1. orthorhombic MnGeN₂ (manganese germanium nitride) (space group Pna2₁): HSE06 hybrid DFT calculated band gap 2.8 eV [experiment: band gap = 2.5 eV (powder, diffuse reflectance)]
2. cubic PdSnSe (space group P2₁3): r2SCAN meta-GGA calculated band gap 0.0 eV
3. zircon lutetium orthovanadate: HSE06 hybrid DFT calculated band gap 4.6 eV [experiment: band gap = 3.79 eV (normal-incidence reflectance maximum)]
4. orthorhombic Na₂AuSb₂ (space group Cmcm): r2SCAN+rVV10 calculated band gap 0.0 eV
5. CaIrO3-type magnesium metagermanate: HSE06 hybrid DFT calculated band gap 4.7 eV [experiment: MgGeO3 (Pbca): optical gap = 5.68 eV (polycrystal, 295 K, diffuse reflectance)]
6. tilasite (CaMg(AsO₄)F): HSE06 hybrid DFT calculated band gap 6.4 eV
7. Cs2KSbBr6 (space group Fm-3m): r2SCAN+rVV10 calculated band gap 3.1 eV
8. rhombohedral Hf₄BN₂ (space group R3̄m): DFT (PBEsol) calculated band gap 0.0 eV